Experimentally, unstrained Sc2O3 (Ia-3) has a shear modulus of 90.52 GPa (sonic resonance) and a Young's modulus of 228 GPa (polycrystal, 99.8% dense, ultrasonic pulse-echo). Calculations on Sc2O3 (P63/mmc) (on the lattice of Ga2O3) with GGA-PBEsol yield a G$_{H}$ of 65.71 GPa, an E$_{VRH}$ of 184.7 GPa, an elastic tensor component C$_{11}$ of 489.1 GPa, an elastic tensor component C$_{12}$ of 410.6 GPa and an elastic tensor component C$_{13}$ of 196.0 GPa.
Calculations on Ca$_{2}$Sb$_{2}$Sr$_{2}$Te (#139) with BEEF-vdW yield a harmonic mean of the directional hole effective masses of 0.249 m_e.
With rVV10, we obtain for NbMo2S3Se3 (Cm) a density of states within about 0.2 eV of the Fermi energy of 0.374 states/eV per atom.
With MACE-MPA-0 (machine-learned potential), we obtain for NbPt$_{8}$ (#139) an average volume per atom of 15.8 A^3/atom.
Calculations on Rh5Pt (Cmmm) with r²SCAN yield a ΔE$_{f}$ of -0.02 eV/atom.
With r²SCAN, we obtain for PbZnS2 (R-3m) (at 1.5 GPa) a unit cell dimension a of 3.833 Å, a lattice parameter c of 19.43 Å, a theoretical density of 6.786 g/cm^3, an average nearest-neighbour interatomic distance of 2.666 Å and an average of the 6 shortest interatomic distances from the S site of 2.752 Å.
With r²SCAN, we obtain for MgNb$_{2}$S$_{4}$ (#58) a ΔE$_{f}$ of -1.46 eV/atom.
With MACE-MPA-0 (machine-learned potential), we obtain for CrCu$_{2}$ (#139) (remark: not the ground state) a ΔE$_{f}$ of 0.24 eV/atom.
With evGW@r2SCAN, we obtain for Cu$_{2}$K$_{4}$PSb (#38) a calculated band gap of 2.23 eV.
With PET-OMat-S (machine-learned potential), we obtain for NbNi$_{4}$Ta (#164) a ΔE$_{f}$ of -0.21 eV/atom.
With MS1, we obtain for ZrO2 (Pca21) (-3% biaxial strain in the (010) plane) a harmonic mean of the directional hole effective masses of 1.993 m_e.
With GGA-PBEsol, we obtain for BaLaNiO$_{6}$Sb (#8) an average volume per atom of 12.9 A^3/atom.
Calculations on Ni2AgSb (P4/mmm) with PET-OMat-S (machine-learned potential) yield a G$_{H}$ of 31.43 GPa, an E$_{VRH}$ of 86.96 GPa, an elastic tensor component C$_{11}$ of 186.5 GPa, an elastic tensor component C$_{12}$ of 69.55 GPa, an elastic tensor component C$_{13}$ of 114.8 GPa and an elastic tensor component C$_{33}$ of 144.8 GPa.
With HSE, we obtain for ZrIr3B (Pm-3m) (on the lattice of SmIr3B) a calculated band gap of 0.00 eV.
Calculations on Co$_{6}$Hf$_{4}$Mg$_{3}$Zn (#6) with vdW-DF2 yield an average volume per atom of 16.9 A^3/atom.
Calculations on CoFeMnNi (#160) (+4.5% biaxial strain in the (0001) plane) with optPBE-vdW yield a density of states within about 0.2 eV of the Fermi energy of 1.432 states/eV per atom, a mean Fermi velocity ⟨v$_{F}$⟩ of 2.397 10⁵ m/s, an electron spin polarization in an energy window around E$_{F}$ of -15.51 % and a largest atomic spin magnetic moment of 2.378 Bohr magnetons.
Calculations on Y4AlAs5 (I4/m) with r²SCAN yield a density of states within about 0.2 eV of the Fermi energy of 0.063 states/eV per atom.
Calculations on CN$_{4}$Nb$_{5}$ (#166) (at 20 GPa) with GGA-PBEsol yield a density of states within about 0.2 eV of the Fermi energy of 0.408 states/eV per atom.
Calculations on GaNi$_{6}$Si (#123) with MS0 (remark: doubtful: it includes the strain energy of another functional's geometry) yield a ΔE$_{f}$ of -0.37 eV/atom.
In experiments on SiCl4 (phase not stated) at ambient pressure, the density is 1.9 g/cm³ (solid). With HSE06+D3, we obtain for SiCl4 (I-43m) (at 0.5 GPa) a unit cell dimension a of 6.888 Å, a theoretical density of 1.727 g/cm^3, an average nearest-neighbour interatomic distance of 2.013 Å, a shortest bond length from Cl to its first coordination sphere of 2.013 Å, a longest Cl bond length in the first coordination shell of 2.013 Å and a volume change of -10.96 %.
With WC, we obtain for BaPbY (#139) (remark: doubtful: it includes the strain energy of another functional's geometry) a ΔE$_{f}$ of -0.57 eV/atom.
Calculations on CrCsS$_{7}$Sb$_{2}$ (#5) (spins parallel) with DFT-LDA (remark: doubtful: the cell isn't fully relaxed) yield an average volume per atom of 27.1 A^3/atom.
With r2SCAN+rVV10, we obtain for Cr$_{2}$TiV$_{5}$ (#139) a ΔE$_{f}$ of 0.10 eV/atom.
With r2SCAN-L, we obtain for AlCrFe$_{2}$ (#216) a density of states within about 0.2 eV of the Fermi energy of 1.002 states/eV per atom, a mean Fermi velocity ⟨v$_{F}$⟩ of 1.357 10⁵ m/s, an electron spin polarization in an energy window around E$_{F}$ of 53.14 % and a largest atomic spin magnetic moment of 2.488 Bohr magnetons.